{"formula": "K2HgGeSe4", "sg": "I-42m", "case": "(100) surface, 4.0 Å film", "xc": "GGA-PBEsol", "E_surf [J/m²]": 0.24}
{"formula": "MgTiAu4", "sg": "P4/mmm", "xc": "r2SCAN+SOC", "density of states within about 0.2 eV of the Fermi energy [states/eV per atom]": 0.551}
{"formula": "tetragonal PTO", "sg": "P4mm, #99", "case": "Ir-on-Pb substitution, 1 in every 8 substituted", "xc": "HSE", "remark": "doubtful: it includes the strain energy of another functional's geometry", "ΔE_sub [eV]": 3.42}
{"formula": "tetragonal MgTiCuIn", "sg": "P4mm, #99", "case": "(110) slab, d_slab = 4.3 Å", "xc": "BEEF-vdW", "density of states within about 0.2 eV of the Fermi energy [states/eV per atom]": 0.973}
{"formula": "CuBiO2", "sg": "C2/m", "case": "(010) surface, 9.0 Å film", "xc": "HSE", "theoretical bandgap [eV]": 2.02}
{"formula": "monoclinic Mg3Pt7", "sg": "C2/m, #12", "case": "(100) slab, d_slab = 20.8 Å", "xc": "r²SCAN", "work function Φ [eV]": 4.12}
{"formula": "monoclinic BaEu2Cu6Al3", "sg": "C2/m, #12", "xc": "HISS", "volume [Å³/atom]": 22.0}
{"formula": "tetragonal RhSn4", "sg": "P4/nbm, #125", "xc": "PET-OMat-S (machine-learned potential)", "single-crystal elastic constant C44 [GPa]": 29.15, "Voigt-Reuss-Hill Poisson ratio ν_VRH": 0.295, "polycrystalline P-wave velocity [km/s]": 3.328, "transverse elastic wave velocity in the polycrystal [km/s]": 1.794, "θD^el [K]": 206.4, "expt.": "RhSn4 (P3121): Debye temperature = 270 K (single crystal, calorimetric, low-temperature specific heat)"}